Computed values

PBE+D3(BJ) gives a freestanding sheet of ε-InSe (1 ML) a mean NN distance of 2.661 Å, a vertical distance between the top and bottom atoms of 5.390 Å and a lattice parameter along the a axis of 4.025 Å. In experiments on undoped WSe2 (2H, P63/mmc), the band gap is 1.2 eV. r2SCAN predicts that neutral interstitial tungsten in hexagonal WSe₂ (space group P6₃/mmc) ((0001)-oriented, in-plane biaxial strain of -3%, supercell size 24 atoms) has a calculated largest gap near E_F of 0.333 eV and a calculated energy separation between the highest filled and lowest empty states of 0.000 eV. RPBE predicts that GeSiO4 (space group P21) (remark: doubtful: it includes the strain energy of another functional's geometry) has an E_f of -2.0 eV per atom. LDA predicts that the (101̄0) face of hexagonal FeTe (10.7 Å thick layer) has a DOS within ~0.2 eV of E_F of 1.245 states/eV per atom, a spin polarization near E_F of -38.89 % and a maximum site-projected spin moment of 2.301 Bohr magnetons. PBE+D3(BJ) gives a freestanding sheet of monoclinic Hf₂ZrSe₆ (space group C2/m) (2-layer-thick film) a cleavage energy of 0.5 J m⁻². HSE06@PBE gives a freestanding sheet of trigonal MoSeTe (space group P3̄m1) (2-layer-thick film) an E_vac − E_VBM of 4.3 eV. SevenNet-0 (machine-learned potential) predicts that trigonal ScInGa₂O₆ (space group P3̄m1) has a bulk modulus B_0 of 168 GPa. PBE gives the (112̄0) face of rhombohedral NaNdS₂ (space group R3̄m) (4.1 Å thick layer) a total magnetic moment per atom of 0.8 μ_B/atom. LDA gives rhombohedral ordered W₀.₅Mo₀.₅B₂ (space group R3m) a DOS within ~0.4 eV of E_F of 0.279 states/eV per atom. Experimentally, undoped In0.5Ga0.5P (phase not stated) has a band gap of 1.86 eV (lattice-matched to GaAs; varies with ordering). PBE+D3 predicts that a carbon-on-phosphorus substitution (site 4 of 6) in monoclinic ordered In₀.₅Ga₀.₅P (space group Pm) (1 of 12 replaced) has a calculated largest gap near E_F of 0.858 eV and a calculated energy separation between the highest filled and lowest empty states of 0.000 eV. PBE+D3 gives the (010) face of monoclinic ordered CdS₀.₇₅Se₀.₂₅ (space group Cm) (10.6 Å thick layer) an E_surf of 0.5 J m⁻². PBE gives trigonal ordered Mg₀.₂₅Zn₀.₇₅O (space group P3m1) a lattice parameter along the a axis of 3.293 Å, a lattice parameter c of 10.52 Å, a density of 4.782 g/cc, a mean NN distance of 1.999 Å and a minimum atomic pair distance r_min of 1.985 Å. In the lab, GaN (P63mc) shows an electron affinity of 4.1 eV (n-type). MS2 gives the (110) face of zincblende GaN (space group F4̄3m) (9.5 Å thick layer) an electron affinity (EA) of 4.1 eV. PBEsol gives a nitrogen-on-oxygen substitution in ilmenite-type LiAsO₃ (space group R3̄) (1 of 24 replaced) a net spin magnetic moment per cell of 0.999 Bohr magnetons and a maximum site-projected spin moment of 0.565 Bohr magnetons. LDA predicts that face-centered cubic Cu (remark: doubtful) has a DOS within ~0.4 eV of E_F of 0.293 states/eV per atom. PBE predicts that monoclinic GaAl₅P₂As₄ (space group Cm) (remark: doubtful) has an average electron effective mass of 0.33 m0. r2SCAN gives the (001) surface of NaO3Br (space group P213) (13.3 Å film) an electron affinity (EA) of 2.1 eV. PBEsol predicts that the (110) surface of thortveitite-type Cd2As2O7 (space group C2/m) (10.9 Å film) has an E_surf of 0.5 J m⁻². PBE predicts that a neutral tin vacancy defect in A15 Nb₃Sn (space group Pm3̄n) (supercell size: 32 atoms) has an average outward displacement of the defect's nearest neighbors of -0.038 Å and a maximum host-atom displacement Δr_max of 0.040 Å. As measured, MoS2 (2H, P63/mmc) has a hole mass of 0.8 m_e (in the basal plane, 20 K, ARPES). LDA predicts that 3R-MoS2 (space group R3m) has a hole effective mass (harmonic mean over directions) of 0.663 m0. PBE gives the (010) face of monoclinic ordered In₀.₅Al₀.₅Sb (space group Cm) (8.6 Å thick layer) a calculated bandgap energy of 0.0 eV. r2SCAN predicts that the (10-10) surface of SrAg4Sb2 (space group R-3m) (6.8 Å film) has a calculated bandgap energy of 0.0 eV. HSE06@PBE predicts that a neutral tellurium vacancy defect (next to 4 Zn) in trigonal ordered Mg₀.₅Zn₀.₅Te (space group P3m1) (supercell size: 32 atoms) has a calculated largest gap near E_F of 1.676 eV and a calculated energy separation between the highest filled and lowest empty states of 1.676 eV. LDA gives the (112̄0) face of hexagonal AlCu (space group P6̄m2) (5.6 Å thick layer) an E_surf of 1.6 J m⁻². MACE-MPA-0 (machine-learned potential) predicts that a neutral oxygen vacancy defect (next to 2 Cu and 2 Sn) in orthorhombic CuSn₃O₄ (space group Pmm2) (32 atoms per supercell, pure elements as reference) (remark: doubtful: it includes the strain energy of another functional's geometry) has a formation enthalpy of 2.5 eV. PBE+U gives Mg2TiGeO6 (space group R3) a ΔH_mix relative to MgTiO₃ (R3̄) and MgGeO₃ (R3̄) of 22.10 meV atom⁻¹. revPBE gives rhombohedral HfZrCN (space group R3m) a DOS within ~0.4 eV of E_F of 0.238 states/eV per atom. PBE+D3(BJ) gives a freestanding sheet of monoclinic NbWSe₄ (space group C2/m) (2-layer-thick film) a mean NN distance of 2.548 Å, a vertical distance between the top and bottom atoms of 9.783 Å and an average interlayer spacing of 6.327 Å. PBE gives the (100) face of orthorhombic MnCoSi (space group Pnma) (5.7 Å thick layer) a DOS within ~0.2 eV of E_F of 0.567 states/eV per atom, a spin polarization near E_F of -11.94 % and a maximum site-projected spin moment of 3.294 Bohr magnetons. PBEsol predicts that the (100) face of tetragonal ordered Cd₀.₆Hg₀.₄Se (space group I4̄m2) (8.7 Å thick layer) has an E_surf of 0.3 J m⁻². When Si0.5Ge0.5 (alloy, amorphous) is measured, the optical gap is 1.43 eV (film, hydrogenated a-Si,Ge:H, about 50 at.% Ge, magnetron sputtered, Tauc plot). PBE0 gives a tantalum-on-silicon substitution in orthorhombic ordered Si₀.₅Ge₀.₅ (space group Pmma) (1 of 16 replaced) (remark: doubtful: the moment doesn't fit the electron count, so bands are partly filled on this k-mesh) a calculated largest gap near E_F of 0.224 eV, a calculated energy separation between the highest filled and lowest empty states of 0.000 eV, a net spin magnetic moment per cell of 0.750 Bohr magnetons and a maximum site-projected spin moment of 0.459 Bohr magnetons. PBEsol+D3(BJ) predicts that a neutral sulfur vacancy defect (site 2 of 2) in orthorhombic LiGaS₂ (32 atoms per supercell, pure elements as reference) (remark: doubtful: it includes the strain energy of another functional's geometry) has a formation enthalpy of 3.2 eV.